First-principles data

Crystal	Space group	System	experiment	Functional	Remark	Result
cubic Cu5Nb	F-43m	-	-	MACE-MPA-0 (machine-learned potential)	-	vL (polycrystal) 5.074 km s⁻¹; polycrystalline transverse sound velocity 2.583 km s⁻¹; Debye temperature ΘD from the average sound velocity 365.2 K
Co2RhNi3Cd6	Immm	-	-	hybrid DFT (HSE06)	doubtful	atomic volume 16.0 A^3/atom
orthorhombic Zn2MgSrH7F	Amm2	-	-	DFT (r2SCAN)	-	atomic volume 11.1 A^3/atom
rhombohedral manganese disulfide (MnS2)	R-3m	-	MnS2 (pyrite, Pa-3): ordered moment = 5 μB (for Mn)	N12	-	DOS near EF (about ±0.2 eV) 0.367 states/eV per atom; mean Fermi speed 1.908 10⁵ m/s; spin polarisation near the Fermi level -25.28 %; largest atomic spin magnetic moment 2.756 Bohr magnetons
trigonal Mg7CaO8	P3m1	-	-	DFT (r2SCAN)	-	direction-averaged hole mass mh (harmonic mean) 1.339 m₀; isotropic shear modulus μ (Hill approximation) 38.91 GPa; Hill-averaged Young's modulus 104.4 GPa; elastic stiffness constant C11 183.2 GPa; elastic stiffness constant C12 103.0 GPa
rhombohedral SnAl2SrO6	R-3	-	-	MACE-MPA-0+D3(BJ) (machine-learned potential)	-	formation energy per atom -2.83 eV/atom
hexagonal Y2Cu2GeSn	P-6m2	in the unit cell of La2Cu2GeSn	-	DFT (LDA)	-	DOS near EF (about ±0.2 eV) 0.477 states/eV per atom
α-silver gallium oxide	R-3m	-	-	DFT (r2SCAN)	-	min. optical phonon freq. at Γ (imag. as negative) 84.86 cm^-1; average κL at 300 K 24.73 W m⁻¹ K⁻¹; basal-plane (⊥ c) lattice thermal conductivity at T = 300 K 22.00 W m⁻¹ K⁻¹; c-axis lattice thermal conductivity at 300 K 30.19 W m⁻¹ K⁻¹; lattice thermal conductivity (κxx + κyy + κzz)/3 at 300 K with one isotope per element 25.09 W m⁻¹ K⁻¹
trigonal PdNiBa2O6	P3m1	-	-	PBEsol+U	-	orientationally averaged electronic relative permittivity εr,∞ 6.029; n∞ (orientational average) 2.455
NiGa2O4	P-3m1	-	-	DFT (LDA)	-	DOS near EF (about ±0.2 eV) 0.233 states/eV per atom; spin polarisation near the Fermi level 49.53 %; largest atomic spin magnetic moment 1.478 Bohr magnetons
monoclinic GaAlO2	Cc	-	-	DFT (PBEsol)	-	static dielectric constant ε0 7.6
rhombohedral cesium tribromide (CsBr3)	R-3m	-	CsBr3 (Pnma): formation enthalpy = -432.6 kJ/mol (298.15 K, National Bureau of Standards evaluation of measurements)	DFT (LDA)	-	formation energy per atom -1.44 eV/atom
In4GaP4As	I-4m2	at 2 GPa	-	hybrid DFT (HSE06)	without LO-TO splitting	ω_max(Γ) 356 cm^-1
Zr4S2Se5Te	P3m1	-	-	rVV10	-	min. optical phonon freq. at Γ (imag. as negative) 17.21 cm^-1
HgZn5S3Te3	P3m1	-	-	DFT (r2SCAN)	-	formation energy per atom -0.58 eV/atom
In3P2Sb	I-4m2	at 2 GPa	-	DFT (PBEsol)	-	atomic volume 27.3 A^3/atom
Hf4NiZn	Cmmm	-	-	MACE-MPA-0 (machine-learned potential)	-	min. optical phonon freq. at Γ (imag. as negative) -53.85 cm^-1
orthorhombic NbTaHfC3	Imm2	ε_[100] = -1%, uniaxial	-	BEEF-vdW	-	DOS near EF (about ±0.2 eV) 0.301 states/eV per atom
tetragonal ZnHg4S5	I-4m2	ε_[100] = +0.5%, uniaxial	-	hybrid DFT (HSE06)	-	theoretical lowest direct band-gap energy E_dir 0.751 eV; strain energy 0.108 meV atom⁻¹; uniaxial tensile stress (negative in compression) 0.282 GPa
Li2TlCl3	Immm	-	-	r2SCAN+SOC	-	effective mass of electrons 0.66 m₀
monoclinic HgCd2MgSeTe3	Cm	-	-	r2SCAN-L	-	atomic volume 33.5 A^3/atom
rhombohedral CaSrS2	R-3m	-	-	PET-OMAD-S (machine-learned potential)	without LO-TO splitting	ω_max(Γ) 254 cm^-1
rhombohedral SnGeSb2Se5	R3m	-	-	rVV10	-	min. optical phonon freq. at Γ (imag. as negative) 24.08 cm^-1
La2Rh4NiPdB2	I4/mmm	-	-	SevenNet-l3i5 (machine-learned potential)	-	min. optical phonon freq. at Γ (imag. as negative) -59.26 cm^-1